Simulation summary

GeMnNaO$_{4}$ (#62) by r2SCAN+U+rVV10 -> average volume per atom 11 Å³ per atom
Cs3LaBi2 (Ibam) by DFT (r2SCAN) -> average volume per atom 57 Å³ per atom
PaO2Cl (Cmcm) by r2SCAN+rVV10 -> average volume per atom 15 Å³ per atom
CrCs$_{3}$F$_{5}$ (#127) by r2SCAN+U -> average volume per atom 23 Å³ per atom
monostrontium ruthenate (#62) by DFT (PBE) -> average volume per atom 12 Å³ per atom; vs experiment: volume 12.08 Å³/atom (diffraction)
Cs2Cr3ZrO12 (R32) by DFT (r2SCAN) -> average volume per atom 18 Å³ per atom
Al$_{4}$GdLa (#216) by DFT (r2SCAN) -> average volume per atom 21 Å³ per atom
monoclinic TiO (C2/m) by DFT (PBE) -> average volume per atom 11 Å³ per atom; vs experiment: volume 10.80 Å³/atom (diffraction)
LaPd$_{2}$Zn (#63) by DFT (PBE) -> average volume per atom 20 Å³ per atom
RbKPd2F6 (Fm-3m) by DFT (r2SCAN) -> average volume per atom 16 Å³ per atom
Rb3Fe5O9 (P-3m1) by r2SCAN+U -> average volume per atom 13 Å³ per atom
Al$_{2}$Se$_{4}$Sn (#66) by r2SCAN+rVV10 -> average volume per atom 25 Å³ per atom